Calculated properties

DFT (r2SCAN) run on La3TiAl2O9 (space group No. 164), under biaxial strain of +3% in the (11-20) plane finished: net moment = 0.07 μB per atom
DFT (PBEsol) run on Zn4SnTe5 (space group Imm2) finished: energy of formation = -0.28 eV per atom
DFT (r2SCAN) run on Ag3RuF7 (space group No. 8) (remark: doubtful: it includes the strain energy of another functional's geometry) finished: energy of formation = -1.54 eV per atom
DFT (PBEsol) run on ZrRuMnAl (space group No. 216) finished: elastic constant C12 = 134.1 GPa, elastic constant C44 = 96.76 GPa, largest spin moment on one atom = 1.960 μB, Poisson's ratio (Hill average) = 0.300, longitudinal speed of sound in a polycrystal = 6.046 km/s, transverse speed of sound in a polycrystal = 3.229 km/s
r2SCAN+D3(BJ) run on C8H32N4O16P4 (space group No. 82), at 4 GPa finished: lattice constant a = 9.956 Å, lattice constant c = 9.733 Å, density = 1.942 g/cm³, mean distance to the nearest neighbour = 1.166 Å, shortest distance from N to its first shell of neighbours = 1.030 Å, longest distance from N to its first shell of neighbours = 1.040 Å [measured: C8H32N4O16P4 (I-4) at ambient pressure: a = 10.746, c = 10.071 Å (diffraction structure refinement)]
DFT (PBEsol) run on Sc3Cu4Si4 (space group No. 71) finished: density of states within about 0.4 eV of the Fermi level = 0.264 states/eV per atom
hybrid DFT (HSE06) run on NaCuCdS2 (space group No. 156), at 4.5 GPa (remark: doubtful) finished: hole mass (harmonic mean over directions) = 0.422 m_e
DFT (r2SCAN) run on TiAlCu3 (space group No. 166), R-3m ordering, 37% unlike pairs finished: density = 6.683 g/cm³, mean distance to the nearest neighbour = 2.466 Å, lattice constant a = 4.226 Å, lattice constant c = 25.59 Å